Within HISS, TiTaMn (space group I4mm, tetragonal) is found to have an electronic density of states near the Fermi level (within about 0.2 eV) of 0.606 states/eV per atom and a ⟨v<sub>F</sub>⟩ of 3.823 10⁵ m/s.

a La<sub>4</sub>SbSe<sub>2</sub>S(110) slab (space group Imma, orthorhombic) (9.1 Å film) was studied in HISS (remark: doubtful: it includes the strain energy of another functional's geometry), where its specific surface energy equals 0.5 J m⁻².

Within r2SCAN, alpha-silver vanadium trioxide is found to have a calculated smallest direct gap of 2.197 eV.

The neutral O vacancy (V<sub>O</sub>) (site 2 of 2) in ScSi<sub>2</sub>TaO<sub>8</sub> (space group I-4, tetragonal) (24-atom cell, from the pure elements) was studied in HSE06 (remark: doubtful: it includes the strain energy of another functional's geometry), where its E<sub>f</sub> equals 5.7 eV.

Within WC, an AlB<sub>3</sub>N<sub>4</sub>(11-20) slab (space group R3m, rhombohedral) (4.0 Å film) is found to have a calculated smallest direct gap of 0.728 eV.

Within HSE06, a BaZnSe<sub>2</sub>(001) slab (space group Pnma, orthorhombic) (7.6 Å film) is found to have an average nearest-neighbor distance of 2.569 angstrom, a z<sub>max</sub> − z<sub>min</sub> of the slab's atomic positions of 6.356 angstrom and a shortest interatomic distance of 2.345 angstrom.

Within DD-RSH-CAM, the neutral Ti self-interstitial (Ti<sub>i</sub>) in BaTiAs<sub>2</sub>O<sub>8</sub> (space group P-3, trigonal) (36-atom cell) is found to have a calculated maximum bandgap in the neighbourhood of the Fermi energy of 4.578 eV and a calculated E<sub>LUMO</sub> − E<sub>HOMO</sub> of 4.578 eV.

Within PBEsol, a neutral Ge interstitial in Co7Ge2Si2 (space group P-6m2) (33-atom cell) (remark: doubtful) is found to have a total magnetization of the cell of 0.000 Bohr magnetons.

Within HSE12s, an In atom occupying a Zn lattice site (In<sub>Zn</sub>) in KZnSb (space group P-6m2, hexagonal) (1 in 8) (remark: doubtful) is found to have a total magnetization of the cell of 0.000 Bohr magnetons and a highest spin moment of any atom of 0.000 Bohr magnetons.

Within PBEsol, the neutral Cu vacancy (V<sub>Cu</sub>) in CuTiZrS<sub>4</sub> (space group Imma, orthorhombic) (28-atom cell) is found to have an electronic density of states near the Fermi level (within about 0.4 eV) of 0.427 states/eV per atom.

Within r2SCAN, an Au atom occupying a Pt lattice site (Au<sub>Pt</sub>) in PtGaGe (space group F-43m, cubic) (1 in 8) (remark: doubtful) is found to have a substitution energy of 1.2 eV.

a NiGeO<sub>3</sub>(0001) slab (space group R-3, rhombohedral) (18.2 Å film) was studied in r2SCAN+rVV10, where its E<sub>vac</sub> − E<sub>VBM</sub> equals 5.4 eV.

Within LDA, a V<sub>4</sub>ZnAlC<sub>2</sub>(11-20) slab (space group P-6m2, hexagonal) (7.2 Å film) is found to have a work function of 3.6 eV.

Within r2SCAN, an Al atom occupying a Sn lattice site (Al<sub>Sn</sub>) (5-fold site) in Ba<sub>3</sub>Au<sub>8</sub>Sn<sub>3</sub> (space group P-1, triclinic) (1 in 6) is found to have an electronic density of states near the Fermi level (within about 0.4 eV) of 0.394 states/eV per atom.

a SrAgBiSe<sub>3</sub>(010) slab (space group P2<sub>1</sub>/m, monoclinic) (8.4 Å film) was studied in HISS+SOC, where its calculated VBM–CBM gap equals 1.8 eV.

Within WC, a PtAg<sub>3</sub>(11-20) slab (space group R-3m, rhombohedral) (4.2 Å film) is found to have a work function of 4.3 eV.

A Te atom occupying a Se lattice site (Te<sub>Se</sub>) (next to 3 Zr) in ZrSn<sub>3</sub>S<sub>6</sub>Se<sub>2</sub> (space group P3m1, trigonal) (1 in 6) was studied in LDA (remark: doubtful: it includes the strain energy of another functional's geometry), where its substitution energy equals 0.8 eV.

D022 TaPd<sub>3</sub> was studied in r2SCAN, where its lattice parameter along the a axis equals 3.894 angstrom and its lattice constant c equals 8.009 angstrom. As measured, it has a = 3.88, c = 7.978 Å (diffraction).

A Cr atom occupying a Cu lattice site (Cr<sub>Cu</sub>) in delafossite copper(I) gallium oxide (25% Cr) was studied in r2SCAN, where its calculated E<sub>LUMO</sub> − E<sub>HOMO</sub> equals 0.000 eV.

Within PBEsol, RuCo<sub>2</sub>Rh<sub>3</sub>Al<sub>6</sub> (space group Pmm2, orthorhombic) is found to have a transverse wave speed c<sub>T</sub> in a polycrystalline solid of 4.014 km/s and a Debye temperature Θ<sub>D</sub> from the average sound velocity of 571.3 K.

The neutral Ag vacancy (V<sub>Ag</sub>) (site 3 of 3) in Ag<sub>5</sub>Al (space group P4/mmm, tetragonal) (24-atom cell, Ag-rich) was studied in PET-MAD-S 1.6 (machine-learned potential), where its E<sub>f</sub> equals 0.8 eV.

Cr<sub>2</sub>Pd<sub>4</sub>AgAu (space group I4/mmm, tetragonal) was studied in PET-OMat-S (machine-learned potential), where its volume per atom equals 16 Å³/atom.

a Ba<sub>2</sub>P(001) slab (space group Fd-3m, cubic) (13.1 Å film) was studied in r2SCAN+D3(BJ)-ATM+SOC, where its work function equals 2.3 eV.

Within rev-vdW-DF2, a Fe atom occupying a Si lattice site (Fe<sub>Si</sub>) in C40 chromium disilicide (1 in 18) (remark: doubtful: it includes the strain energy of another functional's geometry) is found to have a substitution energy of 1.1 eV.

Within PBEsol, MgRuGa<sub>2</sub> (space group P2<sub>1</sub>/c, monoclinic) is found to have an electronic density of states near the Fermi level (within about 0.4 eV) of 0.425 states/eV per atom.

A neutral H interstitial in 6R-CaSi2 (space group R-3m) (24-atom cell) was studied in r2SCAN, where its maximum host-atom displacement Δr<sub>max</sub> equals 0.175 angstrom.

HfTi<sub>4</sub>N<sub>5</sub> (space group I4/mmm, tetragonal) was studied in TM, where its electronic density of states near the Fermi level (within about 0.4 eV) equals 0.416 states/eV per atom.

Pd3NiSe8 (space group C2/m) was studied in HSE06+D3(BJ) (remark: doubtful: it includes the strain energy of another functional's geometry), where its formation energy per atom equals -0.3 eV atom⁻¹.

rhombohedral elemental bismuth was studied in rSCAN (remark: doubtful), where its electronic density of states near the Fermi level (within about 0.4 eV) equals 0.143 states/eV per atom.

Within r2SCAN+D3(BJ)-ATM+SOC, CaLa<sub>3</sub>Se<sub>4</sub> (space group Cmmm, orthorhombic) is found to have an electronic density of states near the Fermi level (within about 0.4 eV) of 0.511 states/eV per atom.

Hf<sub>3</sub>AuCu<sub>2</sub>Zn<sub>3</sub> (space group P31m, trigonal) was studied in r2SCAN+D3(BJ), where its electronic density of states near the Fermi level (within about 0.4 eV) equals 0.533 states/eV per atom.

The (010) surface of SrMgSn (space group Pnma) (9.7 Å film) was studied in HSEsol, where its calculated VBM–CBM gap equals 0.4 eV.